Computed values

Task: estimate the LDA result for LiMgTlF4 (lithium magnesium thallium fluoride) [I4mm].
Answer: calculated minimum direct energy gap 3.449 eV

Q: What does DD-PBE0 give for PtSnS3Se [Cm] ([001] axis strained uniaxially by +3%)?
A: The calculated minimum direct energy gap is 1.565 eV.

Q: What does evGW0@r2SCAN give for KNaCdTe2 (potassium sodium cadmium telluride) [I-4m2] (using the KNaHgTe2 cell parameters)?
A: The calculated minimum direct energy gap is 2.090 eV.

As measured, Cu4TiSe4 (cubic, sulvanite-related 2x2x2 superstructure, F-43c) has a smallest direct gap of 1.31 eV (powder, diffuse reflectance).
Task: estimate the PBEsol result for Cu4TiSe4 [I-42m].
Answer: calculated minimum direct energy gap 1.482 eV

Task: estimate the r2SCANh+SOC result for Ruddlesden-Popper SnBa2O4 ([110] axis strained uniaxially by +1%).
Answer: calculated minimum direct energy gap 4.554 eV

Experiment gives unstrained CdS (P63mc) a band gap of 2.4 eV (295 K).
Task: estimate the HSE06 result for rock-salt CdS [Fm-3m] ([001] axis strained uniaxially by +3%).
Answer: calculated minimum direct energy gap 2.559 eV, energy difference ΔE with respect to the unstrained lattice 5.042 meV/atom and axial stress under uniaxial loading (tensile positive) 2.535 GPa

Q: What does DD-PBE0 give for Na2Hf2O5 [C2/m] (+0.75% uniaxial strain along [100])?
A: The calculated minimum direct energy gap is 6.659 eV.

Q: What does evGW@r2SCAN give for CdHg3ZnS5 (cadmium mercury zinc sulfide) [R3m] (at 2 gigapascals)?
A: The calculated minimum direct energy gap is 0.895 eV.

Task: estimate the revPBE0 result for BeHgCdTe3 (beryllium mercury cadmium telluride) [Imm2] (using the BeHgZnTe3 cell parameters).
Answer: calculated minimum direct energy gap 2.262 eV

Measurements on BaO (NaCl type, Fm-3m) at ambient pressure find a smallest direct gap of 3.98 eV (single crystal, 2 K, direct gap at X point).
Q: What does PBEsol+D3(BJ) give for BaO (barium oxide) [P63/mmc] (at 4 gigapascals)?
A: The calculated minimum direct energy gap is 2.162 eV.

Q: What does GFN1-xTB (tight binding) give for AlB3N4 [P-4m2] (biaxial ε∥ = +1.2%, (001) plane)?
A: The calculated minimum direct energy gap is 2.320 eV.

Q: What does GW (G₀W₀@PBEsol) give for ZnCdGa4O8 (zinc cadmium gallium oxide) [C2/m]?
A: The calculated minimum direct energy gap is 2.574 eV.